At the HSE level, Zr$_2$RuGe (space group No. 11) shows a cell volume per atom of 18.7 Å³ per atom.
According to HSE, VPbO$_2$ (space group No. 166) (uniaxially strained by +2% along [11$\bar{2}$0]) has a cell volume per atom of 14.4 Å³ per atom.
At the HISS level, Pd6AgAu3In2 (space group Cm) shows a cell volume per atom of 16.5 Å³ per atom.
According to GGA-PBEsol, LaCu$_2$Ge$_2$ (space group No. 139) has a cell volume per atom of 17.6 Å³ per atom.
According to GGA-PBEsol, CoSi$_2$ (cobalt disilicide) (space group No. 140) has a cell volume per atom of 11.8 Å³ per atom. Measurements on CoSi2 (Fm-3m) find a volume of 12.87 Å³/atom (diffraction).
At the SevenNet-0 (machine-learned potential) level, LiCuSc$_2$Te$_4$ (space group No. 121) shows a cell volume per atom of 32.8 Å³ per atom.
According to GGA-PBEsol, TaNb2Mn3Co3Ga3 (space group Imm2) has a cell volume per atom of 12.7 Å³ per atom.
At the r2SCAN+rVV10 level, Sr$_3$PbO$_4$ (space group No. 38) shows a cell volume per atom of 17.2 Å³ per atom.
According to Stillinger-Weber (force field), CdZn$_3$Se$_3$Te (space group No. 25) (uniaxially strained by -1.2% along [010]) has a cell volume per atom of 25.3 Å³ per atom.
According to HSE03, Sc3GaN4 (space group Cmmm) has a cell volume per atom of 10.9 Å³ per atom.
According to GGA-PBEsol, LaCu5 (space group F-43m) has a cell volume per atom of 14.8 Å³ per atom.
According to r²SCAN, MgAg2SnS4 (space group I-4) has a cell volume per atom of 23.8 Å³ per atom.